DFT results

compound & space group & method & theoretical band gap [eV] & experimental value \\
\hline
BaMn$_2$AsN$_2$ & P$\bar{1}$ & DFT-r2SCAN & 0.00 & - \\
BaTe$_5$ & Cmmm & r2SCAN+rVV10 & 0.00 & - \\
Rb$_4$La$_3$PuO$_8$ & R$\bar{3}$m & DFT-HSE06 & 2.33 & - \\
Ag$_4$Au$_4$Ge & I4/mmm & DFT-r2SCAN & 0.00 & - \\
Ga$_3$AlO$_6$ & P$\bar{1}$ & DFT-HSE06 & 4.63 & Al0.5Ga1.5O3 (alloy, monoclinic beta, C2/m): band gap 5.15 eV (film, XPS energy loss onset) \\
Sc$_5$MgZn$_3$ & P6$_3$/mcm & DFT-r2SCAN & 0.00 & - \\
CdZn(SCN)4 & I-4 & DFT-HSE06 & 4.68 & - \\
Na$_3$PaS$_4$ & Cmmm & DFT-r2SCAN & 1.83 & - \\
GdZnGa & P63/mmc & DFT-r2SCAN & 0.00 & - \\
CaCo(SO$_4$)$_2$ & C2/m & DFT-HSE06 & 5.03 & - \\
ScInS$_3$ & P2$_1$/m & DFT-HSE06 & 2.75 & - \\
Na2AgPaSe4 & P2/m & DFT-HSE06 & 1.39 & - \\